Computed values

When Li2IrGa (F-43m) is calculated with r2SCAN, the average volume per atom is 13.2 Å^3/atom. In experiments on Li2IrGa (Fm-3m), the volume is 13.77 Å³/atom (diffraction). When CdSc2S4 (I-4) is calculated with PBE, the c13 is 20.06 GPa, the c33 is 34.46 GPa, the c44 is 12.75 GPa, the ν_H is 0.325, the longitudinal wave velocity of the polycrystalline aggregate is 3.537 km/s and the v_t (polycrystal) is 1.800 km/s. When Ti3GeO8 (P3m1) (+2% biaxial strain in the (11-20) plane) is calculated with optB88-vdW, the calculated E_gap is 3.28 eV. When Al4Se3S (P3m1) is calculated with PBE+D3(BJ), the theoretical density is 3.291 g/cm3, the average distance from each atom to its closest neighbor is 2.418 angstrom, the cell length a is 3.685 angstrom, the cell parameter along the c axis is 16.18 angstrom and the average nearest-neighbor distance at the 4-coordinate Al site is 2.454 angstrom. We ran bond-order (force field) on CdZnTe2 (R3m) and found that its average volume per atom is 30.7 Å^3/atom. We ran PBEsol on Ti3Nb2WN6 (Cmmm) and found that its ΔE_f is -1.39 eV/atom. When Sn2Ge5C (R3m) is calculated with PET-OMat-S (machine-learned potential), the minimum optical phonon frequency ω_min at the Γ point (imaginary modes negative) is 40.75 1/cm. When Mo3WS8 (Imm2) (uniaxial strain ∥ [001]: -0.75%) is calculated with GFN1-xTB (tight binding), the calculated E_g^dir is 1.559 eV. When Cs2SrV4O12 (P4/mmm) (+3% uniaxial strain along [001], other dimensions held) is calculated with r2SCAN, the electron effective mass m* is 2.45 m₀. We ran r2SCAN on GeSc2Se2Te2 (I-4m2) and found that its reciprocal of the direction-averaged inverse hole effective mass is 0.215 m₀. When ScNbO4 (P-4m2) (at p = 20 GPa) is calculated with PBE, the calculated E_g^dir is 2.328 eV. Experiment gives ScNbO4 (P2/c) an optical gap of 4.8 eV (from a fit with excitons, not a Tauc plot, at room temperature, by diffuse reflectance, on a powder). We ran vdW-DF2 on Ge2Au2Te5 (P3m1) (remark: doubtful: it includes the strain energy of another functional's geometry) and found that its relative energy vs. the P-3m1 ordering with 29% heteroatomic pairs is 14.90 meV per atom. We ran PET-OMAD-S (machine-learned potential) on GeSi7 (Pm) (at the lattice parameters of PbSi7) and found that its Hill-averaged shear modulus G_H is 48.06 GPa, its Young's modulus (Voigt–Reuss–Hill average) is 113.7 GPa, its ν_H is 0.182, its longitudinal wave velocity of the polycrystalline aggregate is 6.973 km/s, its v_t (polycrystal) is 4.347 km/s and its θ_D from the mean sound velocity is 509.2 K. We ran PBE on InN (F-43m) (uniaxial strain ∥ [111]: -1%) and found that its average volume per atom is 15.9 Å^3/atom. In experiments on unstrained InN (P63mc), the volume is 15.39 Å³/atom (diffraction). We ran LDA on Mn2HfTiO6 (R3) (+1% biaxial strain in the (0001) plane) and found that its cell length a is 5.177 angstrom, its cell parameter along the c axis is 13.82 angstrom, its theoretical density is 6.713 g/cm3, its average distance from each atom to its closest neighbor is 1.976 angstrom, its shortest O–neighbor distance in the first coordination shell is 1.915 angstrom and its maximum distance from O to its first-shell neighbors is 2.239 angstrom. We ran PBEsol on CoNi3GeSi (P3m1) and found that its ΔE_f is -0.43 eV/atom. When ZrSnSe4 (C2/m) (uniaxial strain ∥ [001]: +1%) is calculated with LDA, the average volume per atom is 24.3 Å^3/atom. We ran LDA on Co9PtNi2 (P4/mmm) (+4.5% biaxial strain in the (001) plane, other dimensions held) and found that its magnetization M is 1.37 μB per atom. We ran rev-vdW-DF2 on AlB2N3 (Cm) (under biaxial strain of -1.2% in the (001) plane) and found that its electron effective mass m* is 1.02 m₀. We ran MACE-MPA-0 (machine-learned potential) on Hf2TiVN4 (P2/m) and found that its Hill-averaged shear modulus G_H is 120.8 GPa, its Young's modulus (Voigt–Reuss–Hill average) is 309.1 GPa, its ν_H is 0.279, its longitudinal wave velocity of the polycrystalline aggregate is 6.241 km/s, its v_t (polycrystal) is 3.455 km/s and its θ_D from the mean sound velocity is 523.4 K. We ran optB88-vdW on HfTe2 (Pa-3) and found that its θ_D from the mean sound velocity is 195.5 K. We ran PET-OMAD-S (machine-learned potential) on orthorhombic Ca2Si ([100]–[010] shear strain: +5.4%) and found that its ΔE vs. the undeformed cell is 8.465 meV per atom and its tangential stress is 1.899 GPa. When a sheet of ZrSnS4 is calculated with HSE06@PBE, the EA is 5.99 eV. We ran MACE-MPA-0 (machine-learned potential) on SrAl2HfO6 (Imm2) (+0.8% biaxial strain in the (001) plane) and found that its ΔE vs. the undeformed cell is 1.283 meV per atom and its mean in-plane normal stress in the tension-positive convention is 2.390 GPa.